FeCo4Ga (space group C2/m) by r²SCAN -> shear modulus 86 GPa, Young's modulus (Y) 223 GPa
GaB15As8P8(1 0 -1) slab (space group C2) by r²SCAN -> surface energy 1.85 J/m²
AgSc7Hf16N16 (space group Fmmm) by GGA-PBEsol -> shear modulus 103 GPa, Young's modulus (Y) 258 GPa
IrTe2 (space group C2/m), (20-1) surface by RPBE -> OOH adsorption energy using the revised PBE functional of Hammer, Hansen and Nørskov 3.876 eV
ErNiSi (space group Pnma) by r²SCAN -> shear modulus 71 GPa, Young's modulus (Y) 179 GPa
Ag16Mg8Ge7O28(CO4) (space group I-4) by r²SCAN -> crystal density 5.72 g/cm3, energy above the convex hull of competing phases 70 meV atom⁻¹, cohesive energy (E_coh) 4.32 eV atom⁻¹
TaBe(0 2 1) slab (space group Cmcm) by r²SCAN -> workfunction 5.02 eV
Bi4Se3S3 (space group Pmc21) by HSE -> calculated minimum direct band gap 1.68 eV, calculated E_gap with SO coupling 1.11 eV
Mg2CdO3 (space group P-3m1) by HSEsol -> net magnetization 0.00 μB/atom
spinel magnesium indium sulfide(3 1 0) slab by r²SCAN -> surface energy 0.58 J/m²
chalcopyrite zinc silicon arsenide(1 1 0) slab by r²SCAN (remark: on (110), nearest to As and Si) -> E_a(H2(g) dissociative adsorption, r2SCAN) 0.83 eV, transition-state (TS) energy for H2 splitting at the r2SCAN level 0.83 eV
Mg3NiGa3(10-10) slab (space group P-62m), slab: large by RPBE -> hydrogen adsorption energy calculated with the RPBE functional -0.10 eV, sulfur adsorption energy calculated with the RPBE functional -1.51 eV, DFT-RPBE ΔΔE_ads(H − S) 1.42 eV
Zr3Ni3Sb4 (space group I-43d), (310) surface, no spin by r2SCAN+rVV10 (remark: may be polar) -> surface energy 1.70 J/m²
TiTaRu2(1 1 0) slab (space group Fm-3m) by r²SCAN (remark: on (110), with the saddle 0.67 eV below the gas) -> E_a(H2O(g) dissociative adsorption, r2SCAN) 0.00 eV
Fe5CoGa2 (space group P-4m2) by r²SCAN -> net magnetization 1.77 μB/atom
LiYSc2Te4 (space group I4/mmm) by r2SCAN+rVV10 -> average volume per atom 26.3 Å³ per atom
Sn4(CO3)Cl6·H2O(0 1 2) slab (space group P2_1/m) by r2SCAN+rVV10 -> E_vac − E_CBM (semilocal DFT) 3.13 eV, ionization potential (semilocal DFT) 6.34 eV
Nb3C (space group Pmmn) by r²SCAN -> crystal density 7.89 g/cm3, energy above the convex hull of competing phases 80 meV atom⁻¹, cohesive energy (E_coh) 7.07 eV atom⁻¹, total DOS at the Fermi energy 0.47 per eV per atom
alpha′-hafnium molybdate(0001) slab by the study of adsorption in HSE06+D4 (starting from r2SCAN's structures) -> ΔE_ads(OH) at the HSE06-D4 level 2.69 eV
Pr4Te3I (space group I4/mmm) by r²SCAN -> average volume per atom 33.0 Å³ per atom
Mg3HfCu8H (space group Cm) by r²SCAN -> average volume per atom 13.3 Å³ per atom
Be15MnS16 (space group I-43m) by HSE -> calculated electronic band gap 3.56 eV
Ba8Sb4H2O (space group I4/mmm) by r2SCAN+rVV10 -> average volume per atom 33.8 Å³ per atom
antimony oxysulfide (space group P4/nmm) by HSE06+D3 -> average volume per atom 19.1 Å³ per atom [expt.: Sb2OS2 (P-1): volume 22.01 Å³/atom (diffraction)]